Simulation summary

hybrid DFT (HSE06) run on ordered In0.625Ga0.375P0.5As0.5 (space group R3m) finished: computed maximum gap around the Fermi energy = 0.695 eV, computed gap between the highest occupied and lowest unoccupied levels = 0.695 eV
LAK run on magnesium aluminum bismuth oxide Mg2AlBiO6 (space group R3) finished: computed maximum gap around the Fermi energy = 3.863 eV, computed gap between the highest occupied and lowest unoccupied levels = 2.284 eV
hybrid DFT (HSE06) run on KSrNb2O6F (space group Immm) finished: computed maximum gap around the Fermi energy = 3.397 eV, computed gap between the highest occupied and lowest unoccupied levels = 3.397 eV
r2SCAN+rVV10 run on Cu2ZnSiS3Se (space group Cm) finished: computed maximum gap around the Fermi energy = 1.462 eV, computed gap between the highest occupied and lowest unoccupied levels = 1.462 eV
hybrid DFT (HSE06) run on magnesium dioxide (space group Pa-3), Co_Mg center, 1 out of 16 (remark: doubtful: two programs disagree under PBEsol) finished: computed maximum gap around the Fermi energy = 4.901 eV, computed gap between the highest occupied and lowest unoccupied levels = 4.901 eV, net spin magnetisation per cell = 3 μ_B, max. atomic spin moment ms = 2.683 μ_B [experimental value: MgO2 (Pa-3): optical gap = 4.41 eV (nanostructure, UV-Vis absorption)]
PBEsol+D3(BJ) run on Mg3HgZn2Te6 (space group P3m1), Tl substituting for Hg, 1 in 4 (remark: doubtful: the moment doesn't fit the electron count, so bands are partly filled on this k-mesh) finished: computed maximum gap around the Fermi energy = 0.232 eV, computed gap between the highest occupied and lowest unoccupied levels = 0.000 eV
DFT (r2SCAN) run on tetragonal PbTiO3 (space group P4mm), Si substituting for O (1-fold site), 1 in 18 (remark: doubtful) finished: computed maximum gap around the Fermi energy = 0.807 eV
rVV10 run on Ge2BiSb3Te8 (space group Cm), Sn_Sb center (site 2 of 3), 1 out of 9 finished: computed maximum gap around the Fermi energy = 0.210 eV, computed gap between the highest occupied and lowest unoccupied levels = 0.000 eV